Computed values

GeSiN<sub>2</sub>O(100) surface (P2<sub>1</sub>), 9.6 Å thick film / HSEsol / computed bandgap: 4.35 eV
3R-tungsten disulphide (R3m), 2D slab, 3-layer-thick film / DFT-PBE (remark: doubtful) / ionization potential: 5.03 eV; vs measured: WS2 (R3m): ionisation energy = 5.74 eV (film, 1 layer)
PbSi<sub>7</sub>(11-20) surface (R3m), 3.9 Å thick film / DFT (LDA) / vacuum work function: 4.63 eV
Ti<sub>3</sub>CN<sub>2</sub> (P-3m1) / PET-MAD-S 1.6 (machine-learned potential) / elastic stiffness c44: 189.0 GPa
Cu<sub>3</sub>Sn (P6<sub>3</sub>/mmc), Zn<sub>Sn</sub>, 1 out of 6 / DFT (r2SCAN) / energy of substitution: -0.16 eV
Mo2CB (R-3m), neutral B vacancy, 28-atom cell, from the pure elements / DFT (LDA) / formation energy: -0.05 eV
1T-platinum(IV) sulfide, 2D slab, 1 monolayer / DFT-PBE / E<sub>vac</sub> − E<sub>CBM</sub>: 4.46 eV
cubic Laves phase LaNi<sub>2</sub>, Pt<sub>Ni</sub>, 1 out of 16 / DFT-PBE / lattice parameter a: 7.409 Å / doped-site bond distance d<sub>avg</sub>, averaged over the 6 nearest neighbours: 2.669 Å / change in cell volume per atom: 1.496 %